1. beta-InGaO3(100) surface, 12.7 Å slab: DFT (PBE) (remark: doubtful: it includes the strain energy of another functional's geometry) γ_surf 0.45 J/m²
2. CdHgSeTe(11-20) surface (P3m1, trigonal), 11.4 Å slab: PBE+D3 calculated E_gap 0.87 eV
3. HfZrTi2Si8 (C222, orthorhombic), neutral Zr on the Si site (ZrSi) (next to 2 Hf, 5 Si, 2 Ti and 1 Zr), 36 atoms per supercell: DFT (PBEsol) DOS within ~0.4 eV of EF 0.406 states/eV per atom
4. SnGeSe2 (Pmc2_1, orthorhombic), freestanding sheet, 3-layer-thick film: PBE0@PBE (remark: doubtful) electron affinity (EA) 3.74 eV
5. gamma′-Ni3Al (Pm-3m), (111) surface, 4.1 Å film: DFT (PBEsol) net magnetic moment μ 0.25 μ_B/atom
6. alpha-quartz GeO2(0001) surface, 9.6 Å slab: r2SCAN+rVV10 valence band maximum below the vacuum level 8.71 eV
7. Pt2Bi3 (P6_3/mmc, hexagonal), Pb substituting for Bi (PbBi) (4-fold site), 16.7% Pb-doped: DFT (PBE) DOS within ~0.4 eV of EF 0.494 states/eV per atom
8. delafossite CuRhO2, Ni substituting for Cu (NiCu), 1 out of 7: DFT (PBEsol) a-axis lattice constant 3.065 Å, c lattice constant 16.94 Å, mean distance between the dopant and its 2 nearest neighbours 1.814 Å, relative change in mean atomic volume -0.394 %
9. Bi2Sb2Se3TeS2 (Cm, monoclinic): PBE+D3(BJ) energy of mixing ΔE_mix (reference states: Bi2Sb2Se3Te3 and Bi2Sb2Se3S3, both in space group Cm) -15.49 meV atom⁻¹
10. MgCdZn3O5 (Cm, monoclinic): MACE-MPA-0 (machine-learned potential) Hill shear modulus 36.01 GPa, isotropic Young's modulus in the Voigt–Reuss–Hill (VRH) scheme 97.62 GPa, maximum zone-centre phonon frequency ω_max of the modelled cell 535.2 1/cm, energy of mixing ΔE_mix (reference states: Mg2Zn3O5 and Cd2Zn3O5, both in space group Imm2) -0.467 meV atom⁻¹
11. Rb2PtI6 (Fm-3m, cubic): DFT (PBE) volume 43.3 Å^3/atom; vs experiment: volume = 39.20 Å³/atom (diffraction)
12. Ag (Fm-3m, cubic): DFT (r2SCAN) volume 17.3 Å^3/atom; vs experiment: volume = 17.05 Å³/atom (293 K, diffraction)
13. GaSe(10-10) surface (P6_3/mmc, hexagonal), 6.5 Å slab: DFT (PBE) DOS within ~0.2 eV of EF 0.362 states/eV per atom
14. CoNiAs2 (Pnnm), (001) surface, 3.6 Å film: DFT (PBE) mean NN distance 2.332 Å, slab thickness between the outermost nuclei 2.405 Å, shortest nearest-neighbor distance 2.332 Å
15. HfTi3Si2Ge2 (Fmmm, orthorhombic): DFT (PBE) formation energy -0.46 eV atom⁻¹
16. SiCO4 (C222_1, orthorhombic): DFT (PBE) me* 0.57 mₑ
17. PtPdGeSi(100) surface (Pmn2_1, orthorhombic), 5.3 Å slab: PW91 vacuum work function 4.66 eV
18. WTe2, freestanding sheet: DFT (PBE) a-axis lattice constant 3.489 Å, unit cell dimension b 6.312 Å, mean NN distance 2.755 Å, distance between the outermost atomic planes 4.180 Å, mean nearest-neighbour (NN) distance of tungsten for a coordination number of 8 2.797 Å
19. TaSiC2 (P3m1, trigonal), As substituting for C (AsC) (site 1 of 6), 1 out of 24: DFT (PBE) DOS within ~0.4 eV of EF 0.172 states/eV per atom
20. C40 MoSi2: PET-MAD-S 1.6 (machine-learned potential) volume 13.2 Å^3/atom; vs experiment: MoSi2 (I4/mmm): volume = 13.42 Å³/atom (diffraction)
21. In2S3 (R-3c), (0001) surface, 11.9 Å film: DFT (PBE) mean NN distance 2.584 Å, slab thickness between the outermost nuclei 9.131 Å, shortest nearest-neighbor distance 2.509 Å
22. C49 HfSi2(110) surface (Cmcm, orthorhombic), 10.7 Å slab: DFT (PBE) γ_surf 1.83 J/m²
23. LaRu4P12 (Im-3, cubic), Co substituting for Ru (CoRu), 1 out of 8: DFT (PBEsol) (remark: doubtful) DOS within ~0.4 eV of EF 0.174 states/eV per atom
24. WSnS2Te2 (Imm2), (110) surface, 5.4 Å film: DFT (PBEsol) calculated minimum direct energy gap 0.602 eV